formula, space group, case, experimental value, theory, V/N [Å³/atom]
GaCl2Br, "C2/m, #12", pressurized to 6 GPa, -, rVV10, 23.8
NaBeSb (sodium beryllium antimonide), "P63/mmc, #194", -, volume = 23.10 Å³/atom (diffraction), r2SCAN meta-GGA, 23.1